- antifluorite Rb2O (Fm-3m): r2SCAN V/N 25.6 Å3/atom [observed: volume = 25.52 Å³/atom (diffraction)]
- Bi2Au (I4/mmm, tetragonal): r²SCAN+rVV10 magnetic moment per atom 0.00 μB/atom
- PtPb2O6 (Pnnm, orthorhombic), temperature: 300: HSE06 HSE06 κph(300 K) along the crystallographic c axis from the Peierls–Boltzmann equation 13.62 W/(m·K)
- FeCu3La2Sr2O10 (Pbam, orthorhombic): r²SCAN+U formation enthalpy -2.31 eV/atom
- FeWSi (F-43m, cubic): HSE06 calculated minimum direct band gap 1.43 eV
- (10-10) Ga2Fe6B surface (P-62m, hexagonal): r2SCAN vacuum work function 4.58 eV
- (102) Bi2CdBa surface (I4/mmm, tetragonal): r2SCAN E_surf 0.46 J/m^2
- Zn2GeSiAs4 (I-4, tetragonal): r2SCAN εs 13.7
- AgBTe2 (I-42d, tetragonal): HSE06 calculated energy gap 1.89 eV
- KLaTe2 (R-3m), (10-11) surface: r²SCAN+rVV10 E_surf 0.56 J/m^2
- ScCu3Al2 (P-3m1), (0001) surface: r2SCAN vacuum work function 4.14 eV
- defect chalcopyrite zinc indium telluride: ensemble Monte Carlo (on r²SCAN's valleys corrected by HSE06) v_drift (electrons, F = 100 kV/cm) 0.47 10⁷ cm/s
- CuTb2KSe4 (Cmcm, orthorhombic): r2SCAN (remark: with a line 78% as strong at 98 cm⁻¹) position of the strongest Raman peak above 50 cm⁻¹ 171 cm⁻¹
- ordered MgSe0.5S0.5 (P-4m2, tetragonal): r²SCAN+rVV10 shear modulus 19 GPa, E-modulus 51 GPa
- (110) Al5Ag3Ba surface (Cmcm, orthorhombic): PBEsol (remark: perhaps lowered by a distortion) E_surf 1.04 J/m^2
- Zr4BN2 (Cmcm, orthorhombic): r2SCAN ξ_clean (r²SCAN) 2359 nm, λL (clean limit) 80 nm, λep⟨(ħω)²⟩ with the r²SCAN functional 482 meV², α²F-weighted log-average phonon energy from r2SCAN 27.7 meV
- geikielite (magnesium metatitanate) (R-3, rhombohedral), temperature: 300: Boltzmann equation in the hybrid HSE06 direction-averaged lattice thermal conductivity κ_lat at room temperature from the HSE06 phonon BTE 11.13 W/(m·K), lowest principal lattice thermal conductivity (LTC) at room temperature from an HSE06 phonon BTE calculation 10.47 W/(m·K), ratio of maximum to minimum directional lattice thermal conductivity at room temperature from the Boltzmann transport equation with HSE06 1.09, HSE06 mean relative line width of the phonon modes at room temperature from the Peierls-Boltzmann equation 1.92 %, coherence (tunnelling) conductivity normalised to total κL at room temperature (HSE06 + BTE) 5.22 % [observed: thermal conductivity = 7.53 W/(m K) (commercial dielectric ceramic grade)]
- Ni5Co3 (P2/m, monoclinic): r²SCAN, for the best-conducting or the mean polarisation (remark: above a zero of ε1 at 6.09 eV that is too damped to count) lowest plasmon energy for the electric field along the most conductive direction or averaged over directions 11.68 eV
- Ta2LaSrO3N3 (P1, triclinic): r2SCAN formation enthalpy -2.42 eV/atom
- MoTaN (P4/nmm, tetragonal): PBEsol bulk resistivity at room temperature 11.2 micro-ohm cm
- calcium metavanadate (CaV2O6) (C2/m, monoclinic): HSE06 calculated energy gap 4.44 eV
- (0001) Be2MgN2 surface (P-3m1, trigonal): r2SCAN E_surf 1.46 J/m^2
- MgCu2La2O6 (I4/mmm, tetragonal): r²SCAN+U density 6.51 g cm⁻³, energy relative to competing phases 126 meV/atom
- FeVO4·H2O (P-1, triclinic): Boltzmann equation in r²SCAN+U average frequency-normalised phonon broadening at room temperature at the r2SCAN+U level 35.6 %
- ReZrSi (P-62m, hexagonal): r2SCAN B0 221 GPa
- CaCr2O9P2 (Pnma, orthorhombic): r²SCAN+U density 3.57 g cm⁻³, energy relative to competing phases -8 meV/atom
- ErHSe (P-6m2), (10-11) surface: r²SCAN+rVV10 E_surf 1.23 J/m^2
- Y6As5 (C2/m, monoclinic): r2SCAN magnetic moment per atom 0.00 μB/atom
- BiSbTe3 (R3m, rhombohedral): r²SCAN+rVV10 frequency of the lowest-lying optical mode 42 cm⁻¹, top of the phonon spectrum at Γ with the LO–TO correction applied 166 cm⁻¹
- (31-1) SrNaBP2O8 surface (Cc, monoclinic): r2SCAN E_surf 0.68 J/m^2
- wurtzite cadmium(II) selenide: AMSET without the carriers' screening of phonons (r²SCAN's bands fitted to HSE06's, with spin-orbit coupling) fraction of electron scattering due to polar phonons in the pure crystal at 600 K 96 %, AMSET peak σS² along the most favourable axis divided by σS² along the least favourable axis at equal n-type doping and 600 K 1.1, maximum n-type power factor along the best axis at 600 K (AMSET) 4.1 μW/(cm K²), AMSET n-type conductivity at 600 K for n = 10¹⁹ cm⁻³ 193 S/cm, electron drift mobility μ computed using AMSET at a carrier density of 10¹⁹ cm⁻³ and 600 K 121 cm² V⁻¹ s⁻¹
- AlKTe2 (I4/mcm, tetragonal): strained cells' stresses (r²SCAN+rVV10) longitudinal elastic modulus (AMSET input) 45 GPa